Simulation summary

When YLuV2O8 (I-4m2) (+3% biaxial strain in the (001) plane) is calculated with revPBE, the computed smallest direct gap is 2.970 eV. When Ruddlesden-Popper Sr2SnO4 (I4/mmm) ((100) plane strained biaxially by -1.2%) is calculated with HSE06@PBE, the computed smallest direct gap is 5.084 eV. When unstrained Sr2SnO4 (Cmce) is measured, the optical gap is 4.6 eV (roughly, at an unstated temperature, by optical absorption). We ran DFT (PBEsol) on Li2SnN2 (P-3m1) ([0001] axis strained uniaxially by +1.5%) and found that its computed smallest direct gap is 2.189 eV. When ordered BaHf0.5Zr0.5O3 (P4/mmm) is calculated with revPBE, the computed smallest direct gap is 3.611 eV. We ran DFT (PBEsol) on ordered Cd0.2Zn0.8O (R3m) (remark: doubtful: the gap is so narrow that the bands may be crossed or inverted) and found that its computed smallest direct gap is 0.081 eV. When LaYS3 (P3m1) ([11-20] axis strained uniaxially by +0.5%) is calculated with GW (G0W0 from PBE), the computed smallest direct gap is 3.084 eV. When unstrained LaYS3 (P21/m) is measured, the band gap is 2.0 eV (at an unstated temperature). When cubic perovskite SrTiO3 (+3% biaxial strain in (001), no Poisson relaxation) is calculated with DFT (PBEsol), the computed smallest direct gap is 2.049 eV. Experimentally, unstrained SrTiO3 (cubic perovskite, Pm-3m) has a smallest direct gap of 3.77 eV (single crystal, 300 K, spectroscopic ellipsometry). When ordered Ge1.5Si1.5N4 (P-6) ((0001) plane strained biaxially by +1.5%) is calculated with PBE+D3, the computed smallest direct gap is 3.081 eV. When ordered GeS0.5Se0.5 (Pmn2_1) ([100] axis strained uniaxially by -1%) is calculated with HSE06@PBE, the computed smallest direct gap is 1.680 eV. Experimentally, unstrained GeS0.5Se0.5 (alloy, Pnma) has a smallest direct gap of 1.38 eV (polarised absorption and photoreflectance). We ran HSE06 hybrid DFT on In2Ga3AlAs6 (Cm) ((001) plane strained biaxially by +0.5%) and found that its computed smallest direct gap is 0.991 eV. When LiHTa2O6 (R3) is calculated with DFT (PBE), the computed smallest direct gap is 3.679 eV. When CuScCl4 (P2/m) (on the lattice of CuInCl4) is calculated with r2SCAN meta-GGA, the computed smallest direct gap is 0.725 eV. When ordered Ba0.5Ca0.5ZrO3 (P4/mmm) (at the lattice parameters of BaSrZr2O6) is calculated with DFT-LDA, the computed smallest direct gap is 3.416 eV. We ran GW (G0W0 from PBEsol) on Hf2ZrS6 (P-3m1) and found that its computed smallest direct gap is 2.439 eV. When BaPbO2 (Pma2) is calculated with DFT (PBE), the computed smallest direct gap is 1.783 eV. When CsSrF3 (Pm-3m) is calculated with HSE06 hybrid DFT, the computed smallest direct gap is 8.459 eV. When In2AlP2Sb (Imm2) (under uniaxial strain of +2% in the [001] direction, other dimensions fixed) is calculated with r2SCAN meta-GGA, the computed smallest direct gap is 0.549 eV. We ran r2SCAN meta-GGA on Ba3ZrTi2O9 (Pmm2) ((001) plane strained biaxially by +1.2%) and found that its computed smallest direct gap is 2.895 eV. We ran HSE06@PBE on CaF2 (Fm-3m) ((001) plane strained biaxially by +0.5%) and found that its computed smallest direct gap is 9.399 eV. When unstrained CaF2 (fluorite, Fm-3m) is measured, the smallest direct gap is 11.7 eV (single crystal, Γ15-Γ1 interband transition, above exciton peak, reflection spectra). When Mg2AsI (P3m1) is calculated with r2SCAN0, the computed smallest direct gap is 3.509 eV. We ran DFT (PBE) on Al3In2N5 (R-3m) and found that its computed smallest direct gap is 2.114 eV. When ordered MgS0.5Te0.5 (P3m1) ((0001) plane strained biaxially by -1%) is calculated with HSEsol, the computed smallest direct gap is 2.270 eV. We ran HSE06 hybrid DFT on stannite-type Cu2CdSnSe4 (P = 2 GPa) and found that its computed smallest direct gap is 0.370 eV. As measured, Cu2CdSnSe4 (stannite, I-42m) at ambient pressure has a band gap of 0.9 eV (298 K). We ran HSE06 hybrid DFT on Ba2HfO4 (I4/mmm) and found that its computed smallest direct gap is 5.059 eV.